Computed values

YSc3Al2N6 (space group P-3m1) | r²SCAN | ρ: 4.593 g cm⁻³ | mean distance to the closest neighbouring atom: 2.193 Å
Ge2 N4 Si1 (space group No. 9), at 16 GPa | HSE06@PBE | computed band gap: 4.87 eV
Si3 Sn1 (space group No. 160), +3% uniaxial strain along [0001], other dimensions held | RPBE | elastic strain energy: 9.746 meV per atom | tension-positive uniaxial stress: 4.087 GPa
magnesium monoxide | PET-OMat-S (machine-learned potential) | atomic volume: 9.6 Å³/atom [measured: volume 9.34 Å³/atom (300 K, diffraction)]
Cl1 F1 K2 O4 S2 (space group No. 6), -3% uniaxial strain along [100], other dimensions held | r²SCAN (remark: doubtful) | reciprocal of the direction-averaged inverse hole effective mass: 0.526 m_e
LuAlO3 (space group R3c), +1.6% biaxial strain in the (0001) plane | GGA-PBEsol | lowest ω_opt(Γ) (< 0 if imaginary): 94.76 1/cm | average electronic part of the relative permittivity: 4.216 | mean long-wavelength refractive index: 2.053 | ne − no: -0.049 [measured: unstrained LuAlO3 (Pnma): refractive index 1.94 (298 K, Ce-activated)]
Ge1 Ni1 Pt3 Si3 (space group No. 6) | r²SCAN+rVV10 (remark: doubtful: it includes the strain energy of another functional's geometry) | formation energy per atom: -0.56 eV/atom
As2 Cd2 Sr1 (space group No. 164), +2.4% biaxial strain in the (0001) plane | GW (G0W0 from PBE) (remark: doubtful: the step to a band edge, which was taken from another method's bands, may not hold here) | computed band gap: 0.49 eV
TiWTaC3 (space group C2/m) | GGA-PBE (remark: doubtful: it includes the strain energy of another functional's geometry) | ΔE relative to the Imm2 configuration: 3.994 meV per atom
Ge7 N16 Si5 (space group No. 1) | revPBE | computed band gap: 3.56 eV
SiGe (space group Cm) | MS2 | computed minimum direct band gap: 0.939 eV
Ge4 Ni3 Pt1 (space group No. 65), at 4 GPa | GGA-PBEsol | a-axis length: 5.836 Å | lattice constant b: 11.72 Å | unit-cell parameter c: 3.051 Å | ρ: 10.53 g cm⁻³ | mean distance to the closest neighbouring atom: 2.552 Å | smallest first-neighbour distance of platinum: 2.657 Å
spinel zinc chromite, -2.4% biaxial strain in the (001) plane | optB86b-vdW+U (remark: not the ground state; doubtful: it includes the strain energy of another functional's geometry) | elastic strain energy: 17.21 meV per atom
Ga4 Se3 Te1 (space group No. 156), -0.5% biaxial strain in the (0001) plane | HSE06@PBE | computed minimum direct band gap: 1.222 eV
NbN (space group Fm-3m) | GGA-PBE | atomic volume: 10.8 Å³/atom [measured: volume 10.52 Å³/atom (diffraction)]
HfNbTi2O8 (space group Cmm2) | GGA-PBEsol | atomic volume: 11.2 Å³/atom
Au1 O7 Ru1 V2 (space group No. 5) | GGA-PBE | formation energy per atom: -1.59 eV/atom
Br1 Cl1 K2 (space group No. 166), -2% biaxial strain in the (0001) plane | GGA-PBEsol | ε(0): 5.1
MnIr3 (space group P63/mmc) | MACE-MPA-0 (machine-learned potential) (remark: not the ground state) | atomic volume: 14.0 Å³/atom
Al4 Bi1 Sb3 (space group No. 8) | PET-OMat-S (machine-learned potential) | bulk elastic modulus: 45 GPa
Ga1 In1 N2 (space group No. 8) | GGA-PBE | computed minimum direct band gap: 0.346 eV [measured: In0.5Ga0.5N (alloy, wurtzite, P63mc): band gap 1.75 eV (film, 295 K, optical absorption)]
B1 lanthanum monoantimonide | GGA-PBE | bulk elastic modulus: 52 GPa [measured: bulk modulus 71.5 GPa (powder, high-pressure X-ray diffraction)]
Ni1 Pt2 Zn1 (space group No. 12) | PET-OMat-S (machine-learned potential) | atomic volume: 14.1 Å³/atom
Cs1 F6 Tl1 V1 (space group No. 74) | PBE+U | atomic volume: 20.6 Å³/atom